Calculated properties

We ran r2SCAN on Pb2TiReO6 (Fm-3m) and found that its density of states within about 0.2 eV of the Fermi level is 0.446 states/eV per atom.
When MgZnIr4O8 (F-43m) is calculated with PBEsol (remark: doubtful), the electron effective mass is 0.46 m_e.
When Ni2AuSn (Fm-3m) is calculated with PBE, the bulk modulus is 147 GPa.
When TaCr5N6 (P-6m2) (-3% biaxial strain in the (0001) plane) is calculated with PBE, the density of states within about 0.4 eV of the Fermi level is 0.597 states/eV per atom, the energy relative to the unstrained cell is 37.49 meV/atom and the mean in-plane stress, positive in tension is -24.17 GPa.
When FeIr3Ni3Ge (P4mm) is calculated with PBEsol (remark: not the ground state), the formation energy is -0.1 eV/atom.
In the lab, ZrTiCN (alloy, Fm-3m) shows a Young's modulus of 430 GPa (sound velocity). When ZrTiCN (P4/mmm) is calculated with PBEsol, the density of states within about 0.2 eV of the Fermi level is 0.294 states/eV per atom, the mean Fermi velocity is 6.687 10⁵ m/s, the shear modulus (Hill average) is 185.0 GPa, the Young's modulus (Hill average) is 449.5 GPa, the elastic constant C11 is 522.9 GPa and the elastic constant C12 is 183.6 GPa.
We ran HSE06@PBE on BaAl2HfO6 (R32) and found that its theoretical smallest direct gap is 5.095 eV.
We ran PBE on CsCu3S2 (P-3m1) (-4.5% uniaxial strain along [1-100]) (remark: doubtful) and found that its lattice constant c is 6.846 Å, its shortest distance from Cs to its first shell of neighbours is 3.601 Å and its mean transverse strain is 1.769 %.